{"compound": "WS2 (tungsten sulfide)", "space_group": "P-6m2, #187", "system": "+1.5% biaxial strain in the (0001) plane", "method": "rev-vdW-DF2", "volume per atom [Å^3/atom]": 19.0, "measured": "unstrained WS2 (R3m): volume 17.74 Å³/atom (diffraction)"}
{"compound": "Sc4As2Se3", "space_group": "C2/m, #12", "method": "r2SCAN", "volume per atom [Å^3/atom]": 23.3}
{"compound": "intermetallic TaMo3Rh2Co2", "space_group": "Fmm2, #42", "method": "PBEsol", "volume per atom [Å^3/atom]": 13.7}
{"compound": "intermetallic Co3In2", "space_group": "P-3m1, #164", "method": "PBEsol", "volume per atom [Å^3/atom]": 15.2}
{"compound": "RuNi3Cu4", "space_group": "P-4m2", "method": "r2SCAN", "remark": "doubtful", "volume per atom [Å^3/atom]": 11.5}
{"compound": "IrAlO4 (iridium aluminum oxide)", "space_group": "I4_1md, #109", "system": "+1% uniaxial strain along [110]", "method": "PBEsol", "volume per atom [Å^3/atom]": 9.8}
{"compound": "Tl2BaPtO4", "space_group": "I-4m2", "method": "MACE-MPA-0 (machine-learned potential)", "volume per atom [Å^3/atom]": 19.0}
{"compound": "alpha-TiAu", "system": "-1% biaxial strain in the (001) plane", "method": "PBEsol", "volume per atom [Å^3/atom]": 16.3, "measured": "unstrained TiAu (Pm-3m): volume 17.23 Å³/atom (diffraction)"}
{"compound": "PbTi2SnO6", "space_group": "Fm-3m", "system": "at 2 GPa", "method": "r2SCAN", "volume per atom [Å^3/atom]": 12.0}
{"compound": "LuGaO3 (lutetium gallium oxide)", "space_group": "Imma, #74", "method": "WC", "volume per atom [Å^3/atom]": 11.0}
{"compound": "FeMn3Ni3", "space_group": "R3m", "system": "-0.8% uniaxial strain along [0001]", "method": "r2SCAN", "volume per atom [Å^3/atom]": 10.3}
{"compound": "intermetallic Gd2Ag2In", "space_group": "P4/mbm, #127", "method": "HSEsol", "volume per atom [Å^3/atom]": 23.9}
{"compound": "intermetallic FePtPdCu", "space_group": "F-43m, #216", "method": "PBEsol", "volume per atom [Å^3/atom]": 13.3}
{"compound": "GaAl2B2Sb5", "space_group": "R3m, #160", "system": "R3m order with 20% unlike pairs", "method": "PBEsol", "volume per atom [Å^3/atom]": 24.4}
{"compound": "Sc5CuSe6S2", "space_group": "R3m", "system": "+0.5% biaxial strain in the (0001) plane", "method": "CHGNet 0.3.0+D3(BJ) (machine-learned potential)", "volume per atom [Å^3/atom]": 22.7}
{"compound": "B20 RuGe", "space_group": "P2_13, #198", "method": "r2SCAN", "volume per atom [Å^3/atom]": 14.3}
{"compound": "SiSn", "space_group": "P-4m2, #115", "method": "PET-OMat-S (machine-learned potential)", "volume per atom [Å^3/atom]": 27.7}
{"compound": "HfZrSeTe5", "space_group": "Pm, #6", "method": "rev-vdW-DF2", "volume per atom [Å^3/atom]": 27.7}
{"compound": "C2H9N4O4As", "space_group": "Cc", "system": "at 1 GPa", "method": "r²SCAN+D3(BJ)", "volume per atom [Å^3/atom]": 8.6}
{"compound": "ZnSnN2 (zinc tin nitride)", "space_group": "R3m, #160", "system": "started as Cm", "method": "rev-vdW-DF2", "volume per atom [Å^3/atom]": 13.8}
{"compound": "NiReS4 (nickel rhenium sulfide)", "space_group": "Cmmm, #65", "method": "PBEsol", "volume per atom [Å^3/atom]": 16.6}
{"compound": "Cs2SnPbSe6 (cesium tin lead selenide)", "space_group": "P1, #1", "system": "+2% biaxial strain in the (001) plane", "method": "r2SCAN", "volume per atom [Å^3/atom]": 37.4}
{"compound": "C6H14Fe2N4O4Te2", "space_group": "P-1, #2", "method": "r²SCAN+rVV10", "volume per atom [Å^3/atom]": 11.3}
{"compound": "TaMoNiAl", "space_group": "F-43m", "system": "+0.75% uniaxial strain along [001]", "method": "SevenNet-0 (machine-learned potential)", "volume per atom [Å^3/atom]": 14.9}